Simulation summary

crystal & symmetry & case & method & remark & calculated VBM–CBM gap [eV] & measured \\
\hline
hexagonal SnC & P63mc, no. 186 & under biaxial strain of +1% in the (0001) plane & HSE06@PBE & - & 1.49 & - \\
monoclinic Pb6SSe5 & C2/m, no. 12 & at a pressure of 4 GPa & PBE+SOC & doubtful: the gap is so narrow that the bands may be crossed or inverted & 0.13 & - \\
orthorhombic KScSn2O6 & Amm2, no. 38 & - & PBE0 & - & 3.74 & - \\
monoclinic Ni2GeSi & P21/m, no. 11 & under biaxial strain of +2% in the (001) plane & PBEsol & - & 0.00 & - \\
hexagonal ScTi6Nb & P-6m2, no. 187 & [1-100]–[0001] shear strain: +3% & PBE & - & 0.00 & - \\
monoclinic InTaAs2I2 & Pm, no. 6 & at a pressure of 1 GPa & HSEsol & - & 0.33 & - \\
monoclinic YSc3InN5 & Cm, no. 8 & under biaxial strain of +1% in the (010) plane & PBEsol & - & 0.67 & - \\
TiRuO3 & Cc & - & RPBE & - & 0.84 & - \\
6H-GeC & - & P63mc starting geometry & GFN1-xTB (tight binding) & - & 3.02 & - \\
trigonal SiSn & P3m1, no. 156 & - & GW (G₀W₀@PBE) & doubtful: the step to a band edge, which was taken from another method's bands, may not hold here & 0.66 & - \\
trigonal Cd2SeTe & P3m1, no. 156 & - & HSE06 & - & 0.80 & - \\
Ge3SiO8 & Cmmm & - & PBE & - & 1.80 & - \\
orthorhombic Pd4GeSi3 & Cmc21, no. 36 & - & PBEsol & - & 0.00 & - \\
orthorhombic ZrGe3O8 & C222, no. 21 & - & r2SCAN0 & - & 5.54 & - \\
TlGaSeTe & R3m & - & r2SCAN+D3(BJ) & doubtful: the gap is so narrow that the bands may be crossed or inverted & 0.12 & - \\
monoclinic Li4ClI3 & Cm, no. 8 & at a pressure of 0.5 GPa & HSE06+D3(BJ) & - & 5.29 & - \\
rhombohedral Sn4S7Se & R3m, no. 160 & under biaxial strain of -2.4% in the (10-10) plane & HSE06@PBE & - & 1.41 & - \\
ferroelectric orthorhombic HfO2 & - & - & HSE06@PBE & - & 6.30 & HfO2 (phase not stated): band gap = 5.8 eV (approximate) \\
tetragonal Cu2InGaTe4 & I-4, no. 82 & - & PBEsol & doubtful: the gap is so narrow that the bands may be crossed or inverted & 0.13 & Cu2InGaTe4 (alloy, I-42d): band gap = 1.27 eV (film, optical absorption) \\
orthorhombic LaSO & Cmce, no. 64 & - & PBEsol+D3(BJ) & - & 1.36 & band gap = 2.56 eV (powder, diffuse reflectance) \\
monoclinic HfZrN2O & Cm, no. 8 & under biaxial strain of +1.5% in the (010) plane & LDA & - & 1.67 & - \\
rhombohedral LuGaAl2O6 & R3, no. 146 & - & HSE06@PBE & - & 5.63 & - \\
SnGeSi2O8 & I-4m2 & - & HSE06 & - & 3.48 & - \\
trigonal K2NaNb3S9 & P3m1, no. 156 & - & PBEsol0 & - & 1.85 & - \\
hexagonal SiO2 & P6222, no. 180 & +2% [11-20] uniaxial strain & PBEsol & - & 5.46 & unstrained SiO2 (phase not stated): band gap = 9.0 eV (300 K) \\
trigonal Mg3H4Se5 & P-3m1, no. 164 & - & HSE06 & - & 3.52 & - \\
trigonal Pb2Zn2S3Se & P3m1, no. 156 & same cell size and shape as Cd2Zn2S3Se & GLLB-SC & - & 1.56 & - \\
cubic Sr2HfSnO6 & Fm-3m, no. 225 & - & revPBE & - & 3.65 & - \\
orthorhombic Si2N2O & Cmc21, no. 36 & - & r2SCAN+rVV10 & - & 5.53 & - \\
monoclinic TaVO5 & Pm, no. 6 & - & HSE06 & - & 1.83 & - \\
orthorhombic Mg5SSe3Te & Imm2, no. 44 & - & HSE06 & - & 2.68 & - \\
orthorhombic PbGe2SiO8 & Cmm2, no. 35 & - & HSE03 & - & 2.30 & - \\